Calculated properties

BC5Cl2MnO5 (Fdd2, orthorhombic), at 2 GPa by r2SCAN+rVV10 -> calculated smallest direct gap 3.986 eV
In2AlGa2P4As (Cm), -2.4% uniaxial strain along [100] by DFT-HSE06 -> calculated smallest direct gap 2.005 eV, energy relative to the unstrained cell 5.307 meV/atom, uniaxial stress, positive in tension -3.110 GPa
N4Pb2TiZr (P4mm, tetragonal), on the lattice of Ba2ZrTiN4 by r2SCANh -> calculated smallest direct gap 1.157 eV
Cd2Hg4S3Se3 (Cm), -2.4% biaxial strain in the (100) plane by HSE12 -> calculated smallest direct gap 0.812 eV
F8IO2Sb (P21/c, monoclinic), at 8 GPa by HSE06+D3(BJ) -> calculated smallest direct gap 4.974 eV
Br4C (Cmc21, orthorhombic) by PBE0 -> calculated smallest direct gap 5.190 eV
Al3SSe2 (P3m1, trigonal), on the lattice of Ga3Se2S by rev-vdW-DF2 -> calculated smallest direct gap 1.757 eV
Ga2Te5 (I4/m), +2% uniaxial strain along [100] by DFT-HSE06 -> calculated smallest direct gap 1.748 eV [lab value: Ga2Te5 (I4/m): smallest direct gap 1.36 eV (film, optical absorption corrected for scattering)]
SSr4Te3 (Pm-3m, cubic), +1% uniaxial strain along [001] by PBE0 -> calculated smallest direct gap 3.472 eV
S3Se3TiZr2 (R3, rhombohedral) by r2SCAN0 -> calculated smallest direct gap 2.411 eV
AlAs3Ga4Sb2 (Imm2, orthorhombic), +1.5% biaxial strain in the (100) plane by r2SCAN0 -> calculated smallest direct gap 1.482 eV
In2O3 (Cmc21, orthorhombic), +3% biaxial strain in the (001) plane, other dimensions held by HSEsol -> calculated smallest direct gap 2.341 eV [lab value: In2O3 (Ia-3): optical gap 3.75 eV (direct, undoped)]